Compound & Symmetry & Case & observed & Method & Result \\
\hline
Al$_{2}$CTe & I$\bar{4}$2d & (101) slab & - & DFT (r2SCAN) & γ$_{surf}$ 1.00 J m-2 \\
cesium hexafluorobromate & R$\bar{3}$ & (01$\bar{1}$2) slab & - & DFT (r2SCAN) & γ$_{surf}$ 0.13 J m-2 \\
Pd$_{2}$Ti$_{3}$ & I4/mmm & - & - & DFT (r2SCAN) & G-modulus 53 GPa; Young's modulus 143 GPa \\
FeSi-type ruthenium monosilicide & P2$_{1}$3 & (100) slab & - & DFT (r2SCAN) & work function φ 4.61 eV \\
Sr2PF & Pmmn & - & - & hybrid DFT (HSE06) & calculated minimum vertical gap between the valence and conduction bands 1.60 eV \\
AlSc$_{2}$ & P6$_{3}$/mmc & - & - & DFT (r2SCAN) & largest local moment 0.31 μB; net magnetization 0.14 T; Fermi-level spin polarization magnitude 53 %; magnetic energy difference ΔE = E$_{other}$ − E$_{FM}$ (lowest-energy other order) 8 meV per magnetic atom \\
tantalum pentoxide & Pnma & start: HSE06 & Ta2O5 (Amm2): band gap 4.0 eV (powder, diffuse reflectance) & G0W0 from HSE06 & minimum direct G0W0 band gap (HSE06 starting point) 5.60 eV; excess of the smallest direct quasiparticle bandgap over the fundamental one in one-shot GW from HSE06 0.00 eV \\
BPSi$_{62}$ & P$\bar{4}$3m & non-spin-polarized & - & DFT (r2SCAN) & ΔE$_{f}$ 0.00 eV atom⁻¹ \\